First-principles data

When hexagonal Be in P6$_3$/mmc, #194 is calculated with AM05 (remark: doubtful; without LO-TO splitting), the highest phonon wavenumber at q = 0 (without LO–TO splitting) is 809 cm^-1.

We ran PET-OMat-S (machine-learned potential) on CsKBr2 in P-3m1 (remark: without LO-TO splitting) and found that its highest phonon wavenumber at q = 0 (without LO–TO splitting) is 116 cm^-1.

We ran PBE on GaNbC2 in P63mc (remark: without LO-TO splitting) and found that its highest phonon wavenumber at q = 0 (without LO–TO splitting) is 806 cm^-1.

When orthorhombic Nb$_2$Hf$_3$Ti$_2$C$_7$ in Imm2, #44 is calculated with MACE-MPA-0 (machine-learned potential) (remark: without LO-TO splitting), the highest phonon wavenumber at q = 0 (without LO–TO splitting) is 665 cm^-1.

We ran PBEsol on Sr2ZrTiO6 in I4/m (+1% uniaxial strain along [001], other dimensions held) (remark: without LO-TO splitting) and found that its highest phonon wavenumber at q = 0 (without LO–TO splitting) is 794 cm^-1.

We ran PET-MAD-S 1.6 (machine-learned potential) on PbZnSe2 in P63mc (remark: without LO-TO splitting) and found that its highest phonon wavenumber at q = 0 (without LO–TO splitting) is 209 cm^-1.

When trigonal HgS in P3$_2$21, #154 (on the lattice of HgSe) is calculated with LDA (remark: doubtful: it relaxed to a cell whose proportions differ from the given one's by over 8%; without LO-TO splitting), the highest phonon wavenumber at q = 0 (without LO–TO splitting) is 304 cm^-1. Experiment gives unstrained HgS (cinnabar, P3121) a highest zone-centre phonon of 347.6 cm⁻¹ (powder, Raman spectroscopy).

When orthorhombic Al$_3$AsSb$_2$ in Imm2, #44 is calculated with PBE (remark: without LO-TO splitting), the highest phonon wavenumber at q = 0 (without LO–TO splitting) is 332 cm^-1.

When trigonal GaInPAs in P3m1, #156 (-1% uniaxial strain along [0001]) is calculated with PBE (remark: without LO-TO splitting), the highest phonon wavenumber at q = 0 (without LO–TO splitting) is 329 cm^-1.

We ran PBEsol on HgZn2SeTe2 in P3m1 (remark: without LO-TO splitting) and found that its highest phonon wavenumber at q = 0 (without LO–TO splitting) is 214 cm^-1.

When PdTe2 in Pa-3 (at 1 GPa) is calculated with PBE (remark: without LO-TO splitting), the highest phonon wavenumber at q = 0 (without LO–TO splitting) is 148 cm^-1.

When tetragonal CdCsSb in P4/nmm, #129 is calculated with vdW-DF-cx (remark: without LO-TO splitting), the highest phonon wavenumber at q = 0 (without LO–TO splitting) is 145 cm^-1.

We ran PBEsol on rhombohedral SnPbS$_2$ in R$\bar{3}$m, #166 (remark: without LO-TO splitting) and found that its highest phonon wavenumber at q = 0 (without LO–TO splitting) is 227 cm^-1.

When orthorhombic BN in Fmm2, #42 (+0.75% biaxial strain in the (010) plane) is calculated with rev-vdW-DF2 (remark: without LO-TO splitting), the highest phonon wavenumber at q = 0 (without LO–TO splitting) is 1301 cm^-1. When unstrained BN (hexagonal, AA' stacking, P63/mmc) is measured, the highest zone-centre phonon is 1367 cm⁻¹ (infrared spectroscopy).

When rhombohedral HgMgS$_2$ in R3m, #160 (-2.4% uniaxial strain along [11-20]) is calculated with PET-MAD-S 1.6 (machine-learned potential) (remark: without LO-TO splitting), the highest phonon wavenumber at q = 0 (without LO–TO splitting) is 334 cm^-1.

We ran PET-OMAD-S (machine-learned potential) on trigonal SnSiGe$_2$ in P3m1, #156 (+3% biaxial strain in the (0001) plane, other dimensions held) (remark: without LO-TO splitting) and found that its highest phonon wavenumber at q = 0 (without LO–TO splitting) is 321 cm^-1.